Calculated properties

Compound & Symmetry & Case & Theory & Volume [Å³/atom] & expt. \\
\hline
anti-La2O3-type Mg$_{3}$Sb$_{2}$ & - & - & PBEsol+SOC & 25.8 & volume 26.18 Å³/atom (diffraction) \\
TaNbW2C4 & P2/m & +1% biaxial strain in the (100) plane & DFT (PBE) & 11.0 & - \\